Computed values

Nb$_3$TeCl$_7$ in P-3m1
functional: r2SCAN+D3(BJ)
a: 6.893 Å
c: 12.66 Å
ρ: 4.173 g cm⁻³
mean nearest-neighbour distance: 2.499 Å
mean interlayer d-spacing: 6.329 Å

Zr3Pt2PdZn3 in P31m
functional: r2SCAN meta-GGA
a: 7.178 Å
c: 3.496 Å

Sr2Rh5Sb4 in Fmmm, Ge substituting for Sb, 1 in 12
functional: r2SCAN meta-GGA
a: 5.995 Å
b: 10.76 Å
c: 14.96 Å
mean distance between the dopant and its 5 nearest neighbours: 2.458 Å
change in cell volume per atom: -0.888 %

β-TeO$_3$, Be incorporated on the Te sublattice, substituted fraction x = 1/8
functional: r2SCAN meta-GGA
a: 4.881 Å
c: 13.23 Å
mean distance between the dopant and its 6 nearest neighbours: 1.821 Å
change in cell volume per atom: -1.416 %

Zr$_5$Te$_4$ in I4/m
functional: r2SCAN meta-GGA
a: 10.86 Å
c: 11.64 Å
observed: a = 10.766, c = 3.842 Å (293 K, diffraction)

Cu2HfSe3 in P-1, I substituting for Se (next to 3 Cu and 3 Hf), 1 in 12
functional: r2SCAN meta-GGA
a: 3.859 Å
b: 7.008 Å
c: 9.854 Å
mean distance between the dopant and its 6 nearest neighbours: 2.974 Å
change in cell volume per atom: 3.416 %

Cr2Mn3Al in P4/mmm, Mo substituting for Cr, 1 in 8
functional: r2SCAN meta-GGA
a: 2.829 Å
c: 8.567 Å
change in cell volume per atom: 1.897 %

YRh$_2$Sn in P4/mmm, Pb incorporated on the Sn sublattice, substituted fraction x = 1/8
functional: r2SCAN meta-GGA
a: 4.476 Å
c: 3.631 Å
mean distance between the dopant and its 12 nearest neighbours: 3.013 Å
change in cell volume per atom: 0.526 %

β-Ta$_2$N, W incorporated on the Ta sublattice, substituted fraction x = 1/18
functional: r2SCAN meta-GGA
a: 5.276 Å
c: 4.935 Å
mean distance between the dopant and its 3 nearest neighbours: 2.132 Å
change in cell volume per atom: -0.475 %

TaCrB4 in P6/mmm, Ti substituting for Cr, 1 in 4
functional: GGA-PBEsol
a: 3.048 Å
c: 6.253 Å
mean distance between the dopant and its 12 nearest neighbours: 2.306 Å
change in cell volume per atom: 1.347 %

Mn5Si3-type Zr$_5$Si$_3$ in P6$_3$/mcm, Au incorporated on the Zr sublattice (8-fold site), substituted fraction x = 1/20
functional: r2SCAN meta-GGA
a: 7.978 Å
c: 5.568 Å
mean distance between the dopant and its 8 nearest neighbours: 2.850 Å
change in cell volume per atom: -0.541 %

Li$_2$MgIr in P-43m, Mn incorporated on the Mg sublattice (next to 4 Ir, 4 Li and 6 Mg), substituted fraction x = 1/8
functional: r2SCAN meta-GGA
a: 6.143 Å
mean distance between the dopant and its 14 nearest neighbours: 2.868 Å
change in cell volume per atom: -0.511 %

CdIn$_2$O$_4$ in I4$_1$/amd, Cu incorporated on the Cd sublattice, substituted fraction x = 1/4
functional: r2SCAN meta-GGA
a: 6.504 Å
c: 8.998 Å
mean distance between the dopant and its 4 nearest neighbours: 2.049 Å
change in cell volume per atom: -2.244 %

Ga$_4$PAs$_2$Sb in P-4m2
functional: r2SCAN meta-GGA
a: 4.054 Å
c: 11.45 Å

MgPb$_2$SnTe$_4$ in P2/m, Au incorporated on the Pb sublattice (site 1 of 2), substituted fraction x = 1/8
functional: r2SCAN meta-GGA
a: 7.689 Å
b: 4.453 Å
c: 7.729 Å
mean distance between the dopant and its 6 nearest neighbours: 3.049 Å
change in cell volume per atom: -2.717 %

Sc$_3$Pd$_7$ in P-1, Zn incorporated on the Pd sublattice (site 4 of 4), substituted fraction x = 1/21
functional: GGA-PBEsol
a: 4.033 Å
b: 5.540 Å
c: 7.527 Å
mean distance between the dopant and its 12 nearest neighbours: 2.791 Å
change in cell volume per atom: -0.083 %